Simulation summary

Ti2CoIrGe2 in Pmc2_1, No. 26 | r²SCAN | D(E) averaged from about 0.4 eV below to about 0.4 eV above EF 0.697 states/eV per atom | enthalpy of mixing ΔH_mix from the Pnma end members TiIrGe and TiCoGe 4.055 meV atom⁻¹
Al3AsSb2(100) slab in I-4m2, No. 119, 8.5 Å thick | PBEsol | conduction band minimum below the vacuum level 4.27 eV
PdPt3S4 in P4_2/m, No. 84, Pd_S⁰ defect, 32-atom host supercell | HSE06 | theoretical largest gap near EF 0.944 eV | theoretical gap between the highest occupied and lowest unoccupied levels 0.944 eV
B-type lutetium(III) oxide(100) slab, 11.2 Å thick | CHGNet 0.3.0 (machine-learned potential) | surface energy γ 1.05 J/m^2
Sc10Ge4N3 in I4/mmm, No. 139, F_N defect (site 1 of 2), sublattice concentration 1/6 | HSE06 | substitution energy E_sub 1.12 eV
θ-Al2Cu(101) slab, 7.5 Å thick | LDA (remark: doubtful: it includes the strain energy of another functional's geometry) | surface energy γ 1.34 J/m^2
ZrTeSe4 in P2/m, No. 10 | r2SCAN+rVV10 | median of the optical transition energies 2.711 eV
Cu3AsS4 in P-43m, No. 215, Ni_Cu defect, sublattice concentration 1/12 | PBEsol+DMFT | largest long-lived d-shell local moment in the paramagnetic state 0.604 μB | largest unscreened (instantaneous) d-shell local moment 1.067 μB
GaAl4As3Sb2(100) slab in I-4m2, No. 119, 4.2 Å thick | HSE06 | conduction band minimum below the vacuum level 3.57 eV
BeP2 (beryllium diphosphide) in C2/c, No. 15, (001) surface plane, 11.2 Å thick | HISS | ionization potential 5.00 eV
Si3GeC6 in Cm, No. 8 | MACE-MPA-0 (machine-learned potential) | polycrystalline longitudinal sound velocity 9.422 km s⁻¹ | S-wave velocity of the polycrystalline material 5.559 km s⁻¹ | θD^el 848.8 K
TaNi14Ga in P4/mmm, No. 123, Fe_Ni defect (site 1 of 5), sublattice concentration 1/28 | r2SCAN+rVV10 | D(E) averaged from about 0.4 eV below to about 0.4 eV above EF 0.865 states/eV per atom | spin polarization around the Fermi energy -62.41 % | net magnetic moment of the simulation cell (spin only) 15.25 μB | max. atomic spin moment ms 3.296 μB
Zn6S2SeTe3 in Cm, No. 8, V_Zn⁰ defect (site 6 of 6), 36-atom cell, chemical potentials of the pure elements | r²SCAN | E_f 2.48 eV
AuCuInSn3 in P3m1, No. 156, V_Au⁰ defect (next to 1 Au, 1 In and 6 Sn), 36-atom cell, chemical potentials of the pure elements | PBEsol | E_f 0.70 eV
kesterite CZGS | BEEF-vdW | theoretical largest gap near EF 0.801 eV | theoretical gap between the highest occupied and lowest unoccupied levels 0.801 eV [observed: band gap 2.25 eV (single crystal, spectroscopic ellipsometry at room temperature)]
tetragonal CsAuBr3 perovskite(100) slab, 3.8 Å thick | HSE06@PBE | ionization potential 6.47 eV
GaAlN2(010) slab in Pna2_1, No. 33, 9.4 Å thick | TASK | ionization potential 5.86 eV
Ga3BNAs3(010) slab in Cm, No. 8, 5.5 Å thick | PBEsol | surface energy γ 0.50 J/m^2
CsPSSe2(110) slab in Immm, No. 71, 11.4 Å thick | PBEsol | surface energy γ 0.07 J/m^2
Fe4Ge, thin film exposing the (110) face, t ≈ 9 Å, outermost Fe atoms replaced with Mo | PBEsol+DMFT | largest long-lived d-shell local moment in the paramagnetic state 1.532 μB | largest unscreened (instantaneous) d-shell local moment 2.180 μB
V2SiO5 in I4_1/amd, No. 141, Ge_Si defect, sublattice concentration 1/4 | HSE06 | theoretical largest gap near EF 2.356 eV | theoretical gap between the highest occupied and lowest unoccupied levels 2.356 eV | net magnetic moment of the simulation cell (spin only) 16 μB | max. atomic spin moment ms 1.665 μB
Sn4PtSe10 in P-3m1, No. 164, V_Sn⁰ defect (site 2 of 2), 45-atom cell, chemical potentials of the pure elements | PET-OMAD-S (machine-learned potential) (remark: doubtful: it includes the strain energy of another functional's geometry) | E_f 4.18 eV
Ga2SeS, 2D sheet | HISS | theoretical largest gap near EF 3.379 eV | theoretical gap between the highest occupied and lowest unoccupied levels 3.379 eV
Ti2AgAl3(010) slab in Cmmm, No. 65, 12.4 Å thick | HSE06 | work function Φ 4.19 eV